Cs2AgScCl6 (space group P-3m1) | PET-OMat-S (machine-learned potential) (remark: without LO-TO splitting) | highest optical phonon frequency at Γ: 276 1/cm
HfSn3Se6S2, sheet, +0.75% in-plane biaxial strain | DFT (PBE) | calculated band gap: 0.32 eV
TaN (space group P63/mmc) | r2SCAN meta-GGA (remark: without LO-TO splitting) | highest optical phonon frequency at Γ: 680 1/cm
WMo2Ni2 intermetallic (space group C2/m) | DFT (PBE) | a-axis lattice constant: 8.805 Å | b-axis lattice constant: 2.634 Å | c: 6.682 Å | mass per unit volume: 11.74 g cm⁻³ | average nearest-neighbor distance: 2.604 Å | β angle of the conventional unit cell: 115.8 degrees
vanadium chromium carbide VCr3C4 (space group Pmmm) | DFT (PBE) | magnetic moment per atom: 0.39 μB per atom
ZnSiO3 (space group Ibam), biaxially strained by +2% in the (100) plane | PBE0@PBE | calculated minimum vertical band gap: 6.238 eV
copper cadmium nitride Cu2Cd2N (space group P4/mmm), pressurized to 6 GPa | AM05 | mean atomic volume: 14.1 A^3/atom
RuTiCN (space group P6_3mc), keeping the RuCrCN lattice | DFT (PBEsol) | electronic density of states near the Fermi level (within about 0.2 eV): 0.434 states/eV per atom
GaAl2N2P (space group P2_1), +3% axial strain in the [100] direction | PBEsol+D3 | mean atomic volume: 13.5 A^3/atom
tungsten molybdenum nitride W2MoN3 (space group R3), biaxially strained by +0.8% in the (0001) plane | PET-MAD-S 1.6 (machine-learned potential) | strain energy: 1.069 meV per atom | mean in-plane stress σ∥ (positive = tensile): 1.939 GPa
cadmium mercury zinc sulfide CdHgZn2S4 (space group Cm), biaxially strained by -3% in the (100) plane | DFT (PBE) | electron effective mass: 0.12 mₑ
titanium oxide TiO2 (space group P6_222) | DFT (PBE) (remark: doubtful) | hole effective mass mh* harmonically averaged over directions: 1.706 mₑ; vs lab value: TiO2 (anatase, I41/amd): hole mass 0.8 m_e (298 K)
zirconium tin platinum selenide Zr2SnPtSe8, sheet | HSE06 hybrid DFT | IP: 6.12 eV
TiSi3O8 (space group P3m1), +4.5% biaxial strain in the (10-10) plane | r2SCAN meta-GGA (remark: doubtful) | strain energy: 45.66 meV per atom
strontium tin bromide SrSnBr4 (space group P4/nmm), pressurized to 1 GPa | optB88-vdW | electron effective mass: 0.50 mₑ
Sn2GePb (space group P-4m2) | DFT (PBEsol) | second-order elastic constant C33: 59.78 GPa | second-order elastic constant C44: 25.44 GPa | Poisson's ratio (Hill): 0.302 | longitudinal wave velocity of the polycrystalline aggregate: 3.226 km/s | shear sound speed (polycrystalline): 1.718 km/s | Debye temperature from elastic constants: 178.0 K
HfVB2 (space group Pmn21) | DFT (PBE) | electronic density of states near the Fermi level (within about 0.2 eV): 0.417 states/eV per atom
scandium indium aluminum nitride ScInAlN3 (space group P3m1) | DFT-LDA | lowest optical-branch frequency at the BZ center (negative for an imaginary mode): 135.0 1/cm | average ε∞: 8.079 | static refractive index n(0) averaged over directions: 2.842 | birefringence n∥ − n⊥ relative to the optic axis: -0.016
Co2VSi (space group Fm-3m) | DFT (PBE) (remark: without LO-TO splitting) | highest optical phonon frequency at Γ: 310 1/cm
2H-SiC (space group P63mc), +2.25% shear strain between [1-100] and [0001] | GW (G₀W₀@PBE) | calculated band gap: 3.08 eV; vs lab value: unstrained SiC (2H, P63mc): band gap 3.3 eV (indirect)
Ag2In intermetallic (space group Cm), biaxially strained by +2.4% in the (001) plane | r2SCAN meta-GGA | d_max from In to its first coordination shell: 3.228 Å | εzz (z normal to the (001) plane): -2.368 %
aluminum antimonide AlSb (space group Immm) | MACE-MPA-0 (machine-learned potential) | mean atomic volume: 23.2 A^3/atom; vs lab value: AlSb (F-43m): volume 28.86 Å³/atom (diffraction)
Fe2Pt3Co3 intermetallic (space group P4mm) | DFT (PBEsol) | mass per unit volume: 14.50 g cm⁻³ | average nearest-neighbor distance: 2.510 Å | a-axis lattice constant: 3.735 Å | c: 7.170 Å | avg. NN distance at the Co site (12 neighbors): 2.550 Å
ThGeSe (space group I4/mmm), +1.2% axial strain in the [100] direction | DFT (PBEsol) (remark: doubtful) | electronic density of states near the Fermi level (within about 0.2 eV): 0.197 states/eV per atom